CuTeCl$_{5}$ (space group P4/n, no. 85) was studied in r2SCAN+U+rVV10, where its compression modulus equals 16 GPa.

Zr$_{2}$MoN$_{2}$ (space group I4/mmm, no. 139) was studied in DFT (PBEsol), where its compression modulus equals 250 GPa.

Tl$_{3}$Cu$_{2}$V$_{2}$O$_{8}$ (space group P-1, no. 2) was studied in r2SCAN+U, where its compression modulus equals 27 GPa.

LiBO2 (space group I-42d) was studied in r2SCAN meta-GGA, where its compression modulus equals 172 GPa.

Within r2SCAN+rVV10, Hg$_{3}$Cd$_{2}$ZnP$_{12}$ (space group C222$_{1}$, no. 20) is found to have a compression modulus of 47 GPa.

Within r2SCAN meta-GGA, PaMgCAs (space group P4/nmm, no. 129) is found to have a compression modulus of 77 GPa.

Within r2SCAN+rVV10, Cs2HgGeTe4 (space group C2/c) is found to have a compression modulus of 18 GPa.

Within DFT (PBEsol), CrHf$_{2}$Ge$_{2}$TaN$_{8}$ (space group P222$_{1}$, no. 17) is found to have a compression modulus of 233 GPa.

Within r2SCAN meta-GGA, CaDy3Ni6P6O2 (space group P4mm) is found to have a compression modulus of 126 GPa.

Within r2SCAN+rVV10, LiMg$_{2}$AlO$_{4}$ (space group Cmmm, no. 65) is found to have a compression modulus of 167 GPa.

Within r2SCAN+U, Ta$_{6}$V$_{3}$O$_{11}$ (space group P-3m1, no. 164) is found to have a compression modulus of 220 GPa.

Within r2SCAN+rVV10, Ag$_{3}$InGa$_{2}$Se$_{6}$ (space group I-4, no. 82) is found to have a compression modulus of 57 GPa.

Mn$_{5}$FeAs$_{4}$ (space group C2/m, no. 12) was studied in r2SCAN meta-GGA, where its compression modulus equals 75 GPa.

Within r2SCAN meta-GGA, Co$_{3}$PtH$_{2}$ (space group R-3m, no. 166) is found to have a compression modulus of 224 GPa.

Within r2SCAN meta-GGA, K$_{8}$Pd$_{6}$Se$_{13}$ (space group R-3m, no. 166) is found to have a compression modulus of 28 GPa.

Within r2SCAN+rVV10, SnSb2Te4 (space group P63mc) is found to have a compression modulus of 33 GPa. In experiments on SnSb2Te4 (R-3m), the bulk modulus is 31.6 GPa (300 K, high-pressure powder XRD).

SiB4As3 (space group P-43m) was studied in r2SCAN meta-GGA, where its compression modulus equals 139 GPa.

zinc silicon arsenide (ZnSiAs$_{2}$) (space group P-4m2, no. 115) was studied in r2SCAN+rVV10, where its compression modulus equals 80 GPa.

Within r2SCAN+rVV10, BaB$_{2}$Se$_{6}$ (space group Cmce, no. 64) is found to have a compression modulus of 31 GPa.

YB (space group P6$_{3}$/mmc, no. 194) was studied in DFT-LDA, where its compression modulus equals 85 GPa.

OsSi2 (space group Cmce) was studied in r2SCAN meta-GGA, where its compression modulus equals 221 GPa.

Within r2SCAN+U, Ca$_{8}$Cr$_{3}$IrV$_{4}$O$_{24}$ (space group P-1, no. 2) is found to have a compression modulus of 195 GPa.

Within DFT (PBEsol), Ti3Re2Ge3 (space group P63/mcm) is found to have a compression modulus of 193 GPa.

Al6TeO12 (space group R-3) was studied in r2SCAN meta-GGA, where its compression modulus equals 248 GPa.

elpasolite Cs₂NaBiF₆ (space group No. 225) was studied in r2SCAN meta-GGA, where its compression modulus equals 37 GPa.

Within r2SCAN+rVV10, Li$_{7}$MgCu$_{4}$Ge$_{3}$Si (space group R3m, no. 160) is found to have a compression modulus of 71 GPa.

scandium oxybromide (ScOBr) (space group Pnma, no. 62) was studied in r2SCAN+rVV10, where its compression modulus equals 30 GPa.

CdGaAsS (space group I2$_{1}$2$_{1}$2$_{1}$, no. 24) was studied in r2SCAN+rVV10, where its compression modulus equals 65 GPa.

Within r2SCAN meta-GGA, MgTaVCoIr$_{2}$Sb$_{3}$ (space group Cm, no. 8) is found to have a compression modulus of 156 GPa.

Within r2SCAN meta-GGA, TaWC2 (space group P63/mmc) is found to have a compression modulus of 363 GPa.

NaAg$_{3}$Ni$_{2}$O$_{6}$ (space group R-3c, no. 167) was studied in r2SCAN meta-GGA, where its compression modulus equals 146 GPa.

Cu$_{9}$Sc$_{5}$Se$_{12}$ (space group Cm, no. 8) was studied in r2SCAN+rVV10, where its compression modulus equals 75 GPa.